DFT results

| Compound | Symmetry | Case | Method | Mean atomic volume [A^3/atom] | measured |
|---|---|---|---|---|---|
| YB12 | Fm-3m | - | r2SCAN | 8 | volume = 8.11 Å³/atom (diffraction) |
| Li2SnSiS4 | I-42m | - | r2SCAN+rVV10 | 20 | - |
| CoWTeO6 | P21212 | - | r2SCAN+U+rVV10 | 13 | - |
| AgFeV2O7 | P-1 | - | r2SCAN+U | 13 | volume = 12.93 Å³/atom (293 K, diffraction) |
| monoclinic BaMo2TeO9 | - | - | r2SCAN+rVV10 | 14 | volume = 14.02 Å³/atom (293 K, diffraction) |
| MnAl5 | P-62m | - | r2SCAN | 15 | - |
| Fe13Co2 | C2/m | - | r2SCAN | 12 | - |
| Cu3TiS4 | I-42m | - | r2SCAN+rVV10 | 18 | - |
| CaFeO(AsO4) | P212121 | - | r2SCAN+U | 13 | - |
| ScPt2Si | Pnma | - | r2SCAN | 16 | - |
| Nb16Mo8Cr8H | Amm2 | spin-unpolarized | r2SCAN | 15 | - |
| Pd6Au3Pb | P21/m | - | r2SCAN | 17 | - |
| AgGa7Al8Sb16 | P1 | - | PBEsol | 29 | - |
| Bi2O2Se | I4/mmm | - | vdW-DF-cx | 18 | volume = 18.49 Å³/atom (diffraction) |
| Cu2ZnSiTe4 | I-42m | - | HSE06+D3 | 26 | - |
| SrGa2Te2Se2 | Cccm | - | HSE06 | 31 | - |